Crystal & Space group & System & Method & Remark & Result & measured \\
\hline
B$_{2}$NP & P-4m2, tetragonal & +0.5% uniaxial strain along [001] & PBE & - & computed energy gap 0.54 eV & - \\
antifluorite Na$_{2}$S & Fm-3m, cubic & - & PBEsol & - & bulk modulus K 29 GPa & bulk modulus 49.4 GPa (antifluorite) \\
Rh & - & - & AM05 & - & near-Fermi-level density of states (DOS, window half-width ≈ 0.4 eV) 1.349 states/eV per atom & - \\
half-Heusler YPtSb & - & - & PET-OMAD-S (machine-learned potential) & - & isotropic shear modulus μ (Hill approximation) 52.41 GPa; Young's modulus (Voigt–Reuss–Hill average) 134.7 GPa; elastic stiffness coefficient c$_{11}$ 170.0 GPa; elastic stiffness coefficient c$_{12}$ 71.86 GPa; elastic stiffness coefficient c$_{44}$ 54.75 GPa; ν$_{H}$ 0.285 & - \\
GaAlP$_{2}$ & P-4m2, tetragonal & - & LDA & - & atomic volume 19.8 Å3/atom & - \\
wurtzite GaN & P63mc & - & PBE0 & - & computed smallest direct gap 3.935 eV & band gap 3.36 eV (300 K, direct) \\
Ruddlesden-Popper Sr2TiO4 & I4/mmm & -3% biaxial strain in the (001) plane & PBEsol & - & computed energy gap 2.17 eV & unstrained Sr2TiO4 (I4/mmm): band gap 3.52 eV (powder, 295 K, diffuse reflectance) \\
KScO$_{2}$ & R-3m, rhombohedral & - & LDA & - & atomic volume 12.9 Å3/atom & - \\
HfCu$_{2}$In & Fm-3m, cubic & - & LDA & - & elastic stiffness coefficient c$_{44}$ 85.28 GPa; ν$_{H}$ 0.327; polycrystalline longitudinal elastic wave velocity v$_{l}$ 4.478 km s⁻¹; transverse acoustic velocity v$_{T}$ in polycrystalline form 2.268 km s⁻¹; Debye temperature Θ$_{D}$ from the average sound velocity 305.3 K & - \\
CdHgS2 & P-4m2 & - & PBEsol & - & bulk modulus K 61 GPa & - \\
AgCu$_{2}$In & P-6m2, hexagonal & - & rev-vdW-DF2 & - & near-Fermi-level density of states (DOS, window half-width ≈ 0.2 eV) 0.340 states/eV per atom & - \\
WC-type TaC & P-6m2 & - & PBEsol & doubtful & ρ$_{ab}$ (phonon-limited, 300 K) 61.86 uOhm cm; c-axis resistivity due to electron-phonon scattering at 300 K 101.2 uOhm cm; electron-phonon coupling constant λ 2.005; electronic mean free path at T = 300 K 1.142 nm & TaC (NaCl type, Fm-3m): resistivity 30 μΩ cm; TaC (cubic (A1), Fm-3m): resistivity 25 μΩ cm; TaC (rock salt, Fm-3m): electron–phonon coupling constant 0.65 (powder, by McMillan's formula, specific heat and Tc with McMillan formula) \\
HfNiSi & F-43m, cubic & - & LDA & - & atomic volume 15.2 Å3/atom & - \\
PtCuAl & P3m1, trigonal & - & SevenNet-0 (machine-learned potential) & - & isotropic shear modulus μ (Hill approximation) 30.02 GPa; Young's modulus (Voigt–Reuss–Hill average) 84.52 GPa; elastic stiffness coefficient c$_{11}$ 197.2 GPa; elastic stiffness coefficient c$_{12}$ 147.1 GPa; elastic stiffness coefficient c$_{13}$ 109.7 GPa; elastic stiffness coefficient c$_{33}$ 246.6 GPa & - \\
wurtzite ZnTe & P6$_{3}$mc, hexagonal & - & PBEsol & - & bulk modulus K 50 GPa & ZnTe (F-43m): bulk modulus 51 GPa \\
ScYN$_{2}$ & R3m, rhombohedral & - & LDA & doubtful: it includes the strain energy of another functional's geometry & enthalpy of formation -1.87 eV atom⁻¹ & - \\
SrCd & Pm-3m, cubic & - & PBEsol & - & lattice parameter along the a axis 3.980 Å; ρ$_{calc}$ 5.269 g/cm3; nearest-neighbor distance averaged over all atoms 3.447 Å; minimum distance from Cd to its nearest neighbors 3.447 Å; longest center-to-vertex distance in the Cd coordination polyhedron 3.447 Å & a = 4.011 Å (CsCl type) \\
C1b MgAgAs & - & - & LDA & - & near-Fermi-level density of states (DOS, window half-width ≈ 0.2 eV) 0.107 states/eV per atom & - \\
hcp Cd & - & +4.5% shear strain between [0001] and [11-20] & r2SCAN & without LO-TO splitting & highest Γ-point phonon frequency 92 cm^-1 & - \\
cubic CdS & F-43m, cubic & -2.4% biaxial strain in the (001) plane & revTPSS & - & orientationally averaged effective hole mass (harmonic average) 0.304 m₀; E$_{strain}$ 4.311 meV per atom; average in-plane stress (tensile positive) -1.093 GPa & unstrained CdS (wurtzite, zincblende): hole mass 0.8 m_e (300 K) \\
LaAuSn & P6$_{3}$mc, hexagonal & - & r2SCAN+D3(BJ)-ATM & - & enthalpy of formation -0.97 eV atom⁻¹ & - \\
wurtzite BP & P6$_{3}$mc, hexagonal & +2% biaxial strain in the (0001) plane & r2SCAN+D3(BJ) & - & E$_{strain}$ 13.31 meV per atom; average in-plane stress (tensile positive) 9.104 GPa & - \\
α-quartz SiO$_{2}$ & P3$_{1}$21, trigonal & - & PET-OMAD-S (machine-learned potential) & - & atomic volume 12.9 Å3/atom & volume 12.58 Å³/atom (diffraction) \\
Al4PAs3 & I-42m & - & PBEsol & - & CBM effective mass 0.30 m₀ & - \\